Simulation summary

At the r²SCAN level, Ni3O4 in Cmmm (-1.5% biaxial strain in the (001) plane) shows a volume of 9.2 Å³ per atom. At the HSE06+D3 level, C2H5NO2 in P1, no. 1 (at p = 4 GPa) shows a volume of 6.8 Å³ per atom. Measurements on C2H5NO2 (P1) at ambient pressure find a volume of 7.79 Å³/atom (290 K, diffraction). At the r²SCAN level, Ta8Ru3Cu in P4/mmm shows a volume of 16.4 Å³ per atom. According to MACE-MPA-0 (machine-learned potential), Sr2TiPtO6 in I4/m, no. 87 has a volume of 12.6 Å³ per atom. At the MACE-MPA-0 (machine-learned potential) level, Ta3B2 in P4/mbm (-3% biaxial strain in the (110) plane) shows a volume of 12.2 Å³ per atom. According to r²SCAN, MgRuPtIn in P4/mmm, no. 123 has a volume of 16.2 Å³ per atom. According to r²SCAN, Sn3GeSi8 in Cm, no. 8 (uniaxial [001] strain of -2.25%) has a volume of 24.9 Å³ per atom. At the MACE-MPA-0 (machine-learned potential) level, CdZn4O5 in I4/mmm, no. 139 shows a volume of 11.0 Å³ per atom. According to SevenNet-l3i5 (machine-learned potential), Hf2AuNiCu2In2 in P-4m2, no. 115 has a volume of 16.9 Å³ per atom. According to vdW-DF-cx, Ta in Fm-3m has a volume of 18.4 Å³ per atom. In the lab, Ta (P-421m) shows a volume of 18.34 Å³/atom (diffraction). According to r²SCAN, K2PbSnGeTe4 in Cm, no. 8 has a volume of 35.0 Å³ per atom. According to GGA-PBEsol, Mg3Y4Ag in P4/mmm, no. 123 ((110) biaxial strain, ε = -1%) has a volume of 25.1 Å³ per atom. At the r²SCAN+rVV10 level, ScGeTe4 in Cmc2_1, no. 36 shows a volume of 29.8 Å³ per atom. At the GGA-PBEsol level, Hf3FeCu in Fmmm, no. 69 shows a volume of 17.3 Å³ per atom. According to GGA-PBEsol, FeCu2Al4 in R-3m, no. 166 has a volume of 13.5 Å³ per atom. According to r²SCAN, α-cristobalite germanium(IV) oxide has a volume of 14.6 Å³ per atom. In experiments on GeO2 (P42/mnm), the volume is 9.26 Å³/atom (diffraction).